{"compound": "C8H7Cl4N2O2", "space_group": "#11", "system": "4.5 GPa", "method": "r2SCAN+rVV10", "V/N [Å³ per atom]": 9.9, "experimental value": "C8H7Cl4N2O2 (P21/m) at ambient pressure: volume 11.99 Å³/atom (100 K, diffraction)"}
{"compound": "AgCu5Se", "space_group": "#123", "method": "r2SCAN+rVV10", "formation energy per atom [eV per atom]": 0.08}
{"compound": "Se3Ti2", "space_group": "#166", "system": "+2% uniaxial deformation along [11-20]", "method": "BEEF-vdW", "V/N [Å³ per atom]": 22.1}
{"compound": "FeNiF6", "space_group": "R-3", "method": "AM05", "remark": "doubtful: it includes the strain energy of another functional's geometry", "formation energy per atom [eV per atom]": -1.84}
{"compound": "Ag3In", "space_group": "#139", "method": "DFT (PBEsol)", "N(E) within ~0.2 eV of E_F [states/eV per atom]": 0.290, "mean magnitude of the group velocity on the Fermi surface [10⁵ m/s]": 12.69}
{"compound": "Cu3In2Sb", "space_group": "#38", "method": "DFT (LDA)", "N(E) within ~0.2 eV of E_F [states/eV per atom]": 0.343}
{"compound": "L21 AlCo2Ti", "method": "r2SCAN-L", "N(E) within ~0.2 eV of E_F [states/eV per atom]": 0.344, "mean magnitude of the group velocity on the Fermi surface [10⁵ m/s]": 3.551, "spin polarization P close to the Fermi level [%]": 99.84, "maximum local spin moment [Bohr magnetons]": 0.661, "experimental value": "ordered moment 0.35 μB (for Co)"}
{"compound": "SmAg2Zn", "space_group": "R-3m", "method": "DFT (PBEsol)", "V/N [Å³ per atom]": 21.5}
{"compound": "BaCuScSe3", "space_group": "#63", "system": "-3% uniaxial deformation along [100]", "method": "DFT (PBEsol)", "calculated minimum vertical band gap [eV]": 0.618}
{"compound": "TiNb2Pt4Al", "space_group": "R-3m", "system": "on the lattice of TiNb2Ru4Al", "method": "MS-PBEl", "calculated energy band gap [eV]": 0.00}
{"compound": "BrGaS", "space_group": "#38", "method": "r2SCAN+D3(BJ)", "hole eff. mass (directional harmonic avg.) [m_0]": 0.773}
{"compound": "HfTaCSi", "space_group": "R3m", "method": "SevenNet-l3i5 (machine-learned potential)", "Hill shear modulus [GPa]": 78.49, "Young's modulus (Voigt–Reuss–Hill average) [GPa]": 204.4, "elastic constant C11 [GPa]": 265.0, "elastic constant C12 [GPa]": 96.64, "elastic constant C13 [GPa]": 140.8, "elastic constant C33 [GPa]": 270.1}
{"compound": "Ag2NiAu", "space_group": "P4/mmm", "system": "at 1.5 GPa", "method": "DFT (r2SCAN)", "V/N [Å³ per atom]": 15.4}
{"compound": "C5TiV4", "space_group": "#166", "system": "(0001) plane strained biaxially by +1%", "method": "r2SCAN+D3(BJ)", "N(E) within ~0.2 eV of E_F [states/eV per atom]": 0.385, "elastic strain energy [meV atom⁻¹]": 3.814, "average in-plane normal stress (+ tensile, − compressive) [GPa]": 6.635}
{"compound": "C2H8CdI2N4S2", "space_group": "#14", "method": "r2SCAN+D3(BJ)", "formation energy per atom [eV per atom]": -0.40}
{"compound": "Au6InSn2", "space_group": "#12", "system": "+2.25% [100]/[010] shear strain", "method": "BLYP", "N(E) within ~0.2 eV of E_F [states/eV per atom]": 0.335}
{"compound": "In2MgO6Sn", "space_group": "#164", "system": "cell parameters taken from MgGa2SnO6", "method": "rev-vdW-DF2", "optical transition energy (median) [eV]": 6.571}
{"compound": "AlCr2O6Sc", "space_group": "#146", "system": "-0.8% uniaxial deformation along [0001]", "method": "PBEsol+DMFT", "calculated energy band gap [eV]": 2.73}
{"compound": "Pt", "space_group": "Fm-3m", "method": "EAM (force field)", "bulk modulus B [GPa]": 281, "experimental value": "bulk modulus 276 GPa (fcc, 298 K, annealed)"}
{"compound": "Co6Cu5Nb", "space_group": "#65", "method": "SevenNet-l3i5 (machine-learned potential)", "V/N [Å³ per atom]": 11.8}
{"compound": "carbon dioxide (CO2)", "space_group": "#62", "method": "HSE06+D3", "remark": "doubtful: two programs disagree under rVV10", "lattice constant a [Å]": 9.183}
{"compound": "NbMoSi3C5", "space_group": "R3m", "method": "DFT (PBEsol)", "V/N [Å³ per atom]": 11.5}
{"compound": "CoPdSi2", "space_group": "#99", "method": "MACE-MPA-0 (machine-learned potential)", "elastic constant C44 [GPa]": 79.07, "isotropic Poisson ratio (VRH)": 0.373}
{"compound": "Cr2LuO8Y", "space_group": "#119", "system": "FM", "method": "DFT (r2SCAN)", "formation energy per atom [eV per atom]": -2.79}
{"compound": "Au5In2Sn", "space_group": "I4/mmm", "method": "PET-OMat-S (machine-learned potential)", "remark": "without LO-TO splitting", "ω_max(Γ) [cm⁻¹]": 187}
{"compound": "Co3Ge2Te2", "space_group": "#166", "method": "MACE-MPA-0 (machine-learned potential)", "remark": "doubtful: it relaxed to a cell whose proportions differ from the given one's by over 8%", "Hill shear modulus [GPa]": 40.91, "Young's modulus (Voigt–Reuss–Hill average) [GPa]": 103.0, "elastic constant C11 [GPa]": 155.1, "elastic constant C12 [GPa]": 66.85, "elastic constant C13 [GPa]": 50.93, "elastic constant C33 [GPa]": 66.06}
{"compound": "Pb5Ge4Sn", "space_group": "Imm2", "method": "DFT (r2SCAN)", "V/N [Å³ per atom]": 33.1}
{"compound": "lutetium bromide (LuBr3)", "space_group": "#176", "method": "DFT (r2SCAN)", "remark": "doubtful", "conduction-band effective mass [m_0]": 1.08}
{"compound": "Pb6SSeTe4", "space_group": "#8", "system": "(100) plane strained biaxially by -1%", "method": "hybrid DFT (HSE06)", "calculated energy band gap [eV]": 0.89}
{"compound": "C7Si4Ti3", "space_group": "#160", "system": "(0001) plane strained biaxially by +0.8%", "method": "DFT (PBEsol)", "remark": "doubtful", "conduction-band effective mass [m_0]": 0.78}
{"compound": "Cd2Hg2STe3", "space_group": "#156", "system": "(0001) plane strained biaxially by -0.5%", "method": "rev-vdW-DF2", "elastic strain energy [meV atom⁻¹]": 0.357, "average in-plane normal stress (+ tensile, − compressive) [GPa]": -0.337}
{"compound": "Ti2P2O9", "space_group": "P21/c", "system": "+1.6% uniaxial strain along [010], other dimensions held", "method": "DFT (LDA)", "remark": "doubtful", "conduction-band effective mass [m_0]": 4.81}